BeIn2SnAs2P2 (C2), at 2 GPa / HSE06 hybrid DFT / theoretical direct gap Eg,dir 1.388 eV
ordered In0.5Al0.5N (R3m), -1.5% (10-10) biaxial strain / evGW0@r²SCAN / theoretical direct gap Eg,dir 2.125 eV [measured: In0.5Al0.5N (alloy, wurtzite, P63mc): optical gap 2.56 eV (film, sputtered on sapphire, degenerate n-type 10^20-10^21 cm-3, Burstein-Moss shifted)]
Ba2SrPbPt2O6 (Cm), +1.6% (010) biaxial strain / r2SCAN meta-GGA / theoretical direct gap Eg,dir 1.305 eV
ordered Cd0.25Hg0.5Zn0.25Te (P-4m2) / GW (G₀W₀@HSE06) / theoretical direct gap Eg,dir 0.909 eV
ZnAs (Pbca) / SOGGA / theoretical direct gap Eg,dir 0.599 eV
ordered In0.25Ga0.75N (R3m) / HSE06 hybrid DFT / theoretical direct gap Eg,dir 1.724 eV [measured: In0.25Ga0.75N (alloy, P63mc): band gap 2.55 eV (film, 105 nm, 295 K, optical transmission)]
NiAs-type barium oxide (P6_3/mmc) / GW (G₀W₀@HSE06) / theoretical direct gap Eg,dir 4.176 eV [measured: BaO (NaCl type, Fm-3m): smallest direct gap 3.98 eV (single crystal, 2 K, direct gap at X point)]
HfSnS4 (P-3m1), +1.5% (0001) biaxial strain / HSE06+D3(BJ) / theoretical direct gap Eg,dir 2.627 eV
ZnO2 (Pa-3), +1% biaxial strain in the (110) plane, other dimensions held / DFT-LDA / theoretical direct gap Eg,dir 2.245 eV
Sc2InAl3N6 (P-3m1), +0.8% (0001) biaxial strain / SCAN / theoretical direct gap Eg,dir 2.490 eV
In2Al2PAs3 (P-4m2) / QSGW / theoretical direct gap Eg,dir 1.887 eV
ordered InAs0.875Sb0.125 (P-4m2) / r²SCANh / theoretical direct gap Eg,dir 0.368 eV
KScCdF6 (P312) / HSE06 hybrid DFT / theoretical direct gap Eg,dir 7.359 eV
AlBN2 (Pmn2_1) / HSE06 hybrid DFT / theoretical direct gap Eg,dir 6.017 eV
Mg2SiS4 (Fd-3m) / HSE12 / theoretical direct gap Eg,dir 2.570 eV
ordered ZnS0.25Se0.75 (P3m1) / GW (G₀W₀@HSE06) / theoretical direct gap Eg,dir 3.046 eV
magnesium metagermanate (MgGeO3) (Cmcm), in the unit cell of MgSiO3 / DD-r²SCANH / theoretical direct gap Eg,dir 7.867 eV [measured: unstrained MgGeO3 (Pbca): optical gap 5.68 eV (polycrystal, 295 K, diffuse reflectance)]
GaAl2BAs4 (Pmm2) / SOGGA11-X / theoretical direct gap Eg,dir 3.334 eV
CuGaC4N4 (P-43m), under uniaxial strain of +0.75% in the [111] direction / DD-RSH-CAM / theoretical direct gap Eg,dir 7.474 eV
BaSr5Si2O10 (Fmm2) / HSE06 hybrid DFT / theoretical direct gap Eg,dir 5.226 eV
TaAsO5 (P4/nmm), -3.6% strain along the [110] axis, no transverse cell relaxation / optPBE-vdW / theoretical direct gap Eg,dir 3.782 eV
MgAg2SiTe4 (I-4) / HSE06 hybrid DFT / theoretical direct gap Eg,dir 1.802 eV / hole effective mass mh* harmonically averaged over directions 0.384 m₀ / shear modulus (VRH average) 14.65 GPa / Young's modulus (Voigt–Reuss–Hill average) 39.26 GPa / elastic tensor component C11 53.93 GPa / elastic tensor component C12 33.19 GPa
alpha-quartz silica, +2% (0001) biaxial strain / r2SCAN meta-GGA / theoretical direct gap Eg,dir 6.780 eV [measured: unstrained SiO2 (P42/mnm): optical gap 8.75 eV (single crystal, 290 K, optical absorption threshold)]
thortveitite-type yttrium disilicate / HSE06 hybrid DFT / theoretical direct gap Eg,dir 6.607 eV
RbCdInBr6 (P312) / HSE06 hybrid DFT / theoretical direct gap Eg,dir 3.876 eV
SrYScTe4 (P2/m), +1.6% (001) biaxial strain / QSGW / theoretical direct gap Eg,dir 1.755 eV
silver(III) oxide (Ag2O3) (Fdd2), -2% (100) biaxial strain / HSE06 hybrid DFT / theoretical direct gap Eg,dir 2.184 eV / E(ε) − E(0) 5.919 meV per atom / avg. in-plane stress (+ = tension) -3.813 GPa
LuCuO2 (R-3m), +2% (10-10) biaxial strain / r2SCAN meta-GGA / theoretical direct gap Eg,dir 2.993 eV
InAlPSb (Pmm2), at 6 GPa / HSE06 hybrid DFT / theoretical direct gap Eg,dir 1.043 eV
ordered In0.5GaAl0.5O3 (R-3), +1.5% (0001) biaxial strain / DD-RSH-CAM / theoretical direct gap Eg,dir 5.733 eV
AsSeCl (P3m1), under an applied pressure of 3 GPa / DSH / theoretical direct gap Eg,dir 1.614 eV
ordered Mg0.5Hg0.5Se (P-4m2), +3.6% biaxial (001) strain at constant perpendicular cell length / RS-DDH / theoretical direct gap Eg,dir 1.118 eV